First-principles data

Task: estimate the HSE06 result for BAsTe3 (R3c, #161).
Answer: calculated E_g (direct) 1.59 eV

Task: estimate the HSE06 result for Pd6As2Se11 (P1, #1).
Answer: calculated E_g (direct) 1.68 eV

Q: What does r2SCAN+U give for VO2 (P-62c, #190)?
A: The calculated E_g (direct) is 1.26 eV.

Task: estimate the PBE result for LiMg(HF2)3 (R-3m, #166).
Answer: calculated E_g (direct) 7.30 eV

Task: estimate the HSE06 result for AsTeCl (P6_3mc, #186).
Answer: calculated E_g (direct) 1.70 eV

Task: estimate the HSE06 result for NaCdP (Pnma).
Answer: calculated E_g (direct) 0.86 eV, density ρ 4.39 g/cc and decomposition energy (negative if stable) -88 meV atom⁻¹

Q: What does r2SCAN give for CsAgCrO4 (P1, #1)?
A: The calculated E_g (direct) is 1.90 eV.

Task: estimate the r2SCAN result for Ni2TeO6 (P312, #149).
Answer: calculated E_g (direct) 0.96 eV

Q: What does HSE06 give for LaSnBr5 (Amm2, #38)?
A: The calculated E_g (direct) is 3.33 eV.

Q: What does HSE06 give for AgZnF5 (P-1, #2)?
A: The calculated E_g (direct) is 2.42 eV.

Q: What does HSE06 give for K6O2(O2) (C2/m, #12)?
A: The calculated E_g (direct) is 3.54 eV.

Q: What does HSEsol give for Rb2Pt3Se4 (Fmmm, #69)?
A: The calculated E_g (direct) is 2.10 eV.

Task: estimate the HSE06 result for Na2HfF6 (Fddd, #70).
Answer: calculated E_g (direct) 9.51 eV

Q: What does HSE06 give for cubic Li3Bi (Fm-3m)?
A: The calculated E_g (direct) is 1.64 eV, the density ρ is 5.14 g/cc and the decomposition energy (negative if stable) is -74 meV atom⁻¹.
As measured, it has a density of 5.06 g/cm³ (Fm-3m).

Q: What does HSE06 give for cubic ZrO2 (Fm-3m)?
A: The calculated E_g (direct) is 5.43 eV and the density ρ is 6.28 g/cc.
In experiments on it, the density is 5.89 g/cm³ (cubic, single crystal, synthetic gem cubic zirconia). In experiments on ZrO2 (monoclinic, P21/c), the smallest direct gap is 5.3 eV (electron energy loss spectroscopy).

Q: What does HSE06 give for Cs2CuInCl6 (P-3m1)?
A: The calculated E_g (direct) is 2.97 eV.

Task: estimate the HSE06 result for Cs2CaHgBr6 (Fm-3m).
Answer: calculated E_g (direct) 3.06 eV

Task: estimate the r2SCAN result for Rh2O3 (Fddd, #70).
Answer: calculated E_g (direct) 0.40 eV
Experiment gives Rh2O3 (III, Pbca) a band gap of 1.2 eV.

Q: What does r2SCAN give for La2FeAlO6 (R-3, #148)?
A: The calculated E_g (direct) is 1.69 eV.

Task: estimate the HSE06 result for Na2SbBr5 (C2).
Answer: calculated E_g (direct) 2.03 eV

Task: estimate the HSE06 result for Cs2Zr(BO3)2 (R-3m, #166).
Answer: calculated E_g (direct) 5.19 eV

Task: estimate the HSE06 result for K2PtCl6-type Rb2TeCl6.
Answer: calculated E_g (direct) 3.51 eV

Task: estimate the HSE06 result for Cs2NaVTe4 (C2, #5).
Answer: calculated E_g (direct) 1.53 eV

Task: estimate the HSE06 result for (NO2)BiF6 (Cmmm, #65).
Answer: calculated E_g (direct) 5.11 eV